CrVO4-type InPO4 (space group Cmcm) by DFT (r2SCAN) (remark: without LO-TO splitting) => maximum zone-center phonon frequency (no LO-TO splitting) 1167 1/cm
maricite-type VMnAgO4 by r²SCAN+U (remark: without LO-TO splitting) => maximum zone-center phonon frequency (no LO-TO splitting) 866 1/cm
Sr6SbP3 (space group P2_1/m) by r²SCAN+rVV10 (remark: without LO-TO splitting) => maximum zone-center phonon frequency (no LO-TO splitting) 273 1/cm
Cr5InSe8 (space group Cm) by DFT (r2SCAN) (remark: has imaginary modes; without LO-TO splitting) => maximum zone-center phonon frequency (no LO-TO splitting) 297 1/cm
CuC6O4N8H4 (space group P-1) by r²SCAN+rVV10 (remark: without LO-TO splitting) => maximum zone-center phonon frequency (no LO-TO splitting) 3233 1/cm
lithium iron orthosilicate (Li2FeSiO4) (space group P2_1/c) by r²SCAN+U (remark: without LO-TO splitting) => maximum zone-center phonon frequency (no LO-TO splitting) 971 1/cm
Al3Mn2 (space group P4_132) by DFT (r2SCAN) (remark: without LO-TO splitting) => maximum zone-center phonon frequency (no LO-TO splitting) 367 1/cm
BPSe4 (space group P222) by r²SCAN+rVV10 (remark: without LO-TO splitting) => maximum zone-center phonon frequency (no LO-TO splitting) 661 1/cm
Mo2VCrO6 (space group R3) by r²SCAN+U (remark: without LO-TO splitting) => maximum zone-center phonon frequency (no LO-TO splitting) 645 1/cm
Sc2Co2Ca5O12 (space group C2) by r²SCAN+U (remark: without LO-TO splitting) => maximum zone-center phonon frequency (no LO-TO splitting) 649 1/cm
cryolite-type trisodium hexafluoromanganate by r²SCAN+U (remark: without LO-TO splitting) => maximum zone-center phonon frequency (no LO-TO splitting) 580 1/cm
Al2ZnTe3Se (space group P1) by r²SCAN+rVV10 (remark: without LO-TO splitting) => maximum zone-center phonon frequency (no LO-TO splitting) 350 1/cm
C10H14 (space group P2_1/c) by r²SCAN+rVV10 (remark: has imaginary modes; without LO-TO splitting) => maximum zone-center phonon frequency (no LO-TO splitting) 3167 1/cm
MnCa2F6 (space group P4_2/mnm) by r²SCAN+U (remark: without LO-TO splitting) => maximum zone-center phonon frequency (no LO-TO splitting) 470 1/cm
CuBi5S8 (space group C2) by DFT (r2SCAN) (remark: without LO-TO splitting) => maximum zone-center phonon frequency (no LO-TO splitting) 315 1/cm
MgV2O10P2 (space group P2_1/c) by r²SCAN+U (remark: without LO-TO splitting) => maximum zone-center phonon frequency (no LO-TO splitting) 1158 1/cm
Al10Ba3GeO20 (space group C2/m) by DFT (r2SCAN) (remark: without LO-TO splitting) => maximum zone-center phonon frequency (no LO-TO splitting) 945 1/cm
RbKNa2S2 (space group P4mm) by r²SCAN+rVV10 (remark: without LO-TO splitting) => maximum zone-center phonon frequency (no LO-TO splitting) 239 1/cm
trirutile-type lithium hexafluorogermanate by DFT (r2SCAN) (remark: without LO-TO splitting) => maximum zone-center phonon frequency (no LO-TO splitting) 676 1/cm
guanidinium tribromocadmate (CdCN3H6Br3) (space group C2/c) by r²SCAN+rVV10 (remark: without LO-TO splitting) => maximum zone-center phonon frequency (no LO-TO splitting) 3644 1/cm
BiAgCa2S4 (space group Fmm2) by DFT (r2SCAN) (remark: without LO-TO splitting) => maximum zone-center phonon frequency (no LO-TO splitting) 256 1/cm
dolomite-type BaSnB2O6 by DFT (r2SCAN) (remark: without LO-TO splitting) => maximum zone-center phonon frequency (no LO-TO splitting) 1239 1/cm
SnSr2GeSe4 (space group P2/m) by r²SCAN+rVV10 (remark: has imaginary modes; without LO-TO splitting) => maximum zone-center phonon frequency (no LO-TO splitting) 168 1/cm
Sr2ZnWO6 (space group P21/c) by DFT (r2SCAN) (remark: without LO-TO splitting) => maximum zone-center phonon frequency (no LO-TO splitting) 840 1/cm; vs experimental value: highest zone-centre phonon = 855 cm⁻¹ (powder, Raman)
sodium metaphosphate (NaPO3) (space group P-1) by DFT (r2SCAN) (remark: without LO-TO splitting) => maximum zone-center phonon frequency (no LO-TO splitting) 1294 1/cm
barium aluminum silicate (BaAl2Si2O8) (space group P-3m1) by DFT (r2SCAN) (remark: has imaginary modes; without LO-TO splitting) => maximum zone-center phonon frequency (no LO-TO splitting) 1169 1/cm
Tb5O10Se2Cl3 (space group C2/m) by DFT (r2SCAN) (remark: without LO-TO splitting) => maximum zone-center phonon frequency (no LO-TO splitting) 908 1/cm
InGeS3 (space group C2/m) by r²SCAN+rVV10 (remark: without LO-TO splitting) => maximum zone-center phonon frequency (no LO-TO splitting) 424 1/cm
dimagnesium titanate (Mg2TiO4) (space group Pbam) by DFT (r2SCAN) (remark: without LO-TO splitting) => maximum zone-center phonon frequency (no LO-TO splitting) 731 1/cm; vs experimental value: Mg2TiO4 (alloy, Fd-3m): highest zone-centre phonon = 728 cm⁻¹ (Raman spectroscopy)
InTiAu2 (space group Fm-3m) by DFT (r2SCAN) (remark: has imaginary modes; without LO-TO splitting) => maximum zone-center phonon frequency (no LO-TO splitting) 149 1/cm
Al3Zr2C4 (space group P6_3/mmc) by DFT (r2SCAN) (remark: has imaginary modes; without LO-TO splitting) => maximum zone-center phonon frequency (no LO-TO splitting) 790 1/cm
TiCr3La3BaO12 (space group Pmmm) by r²SCAN+U (remark: has imaginary modes; without LO-TO splitting) => maximum zone-center phonon frequency (no LO-TO splitting) 773 1/cm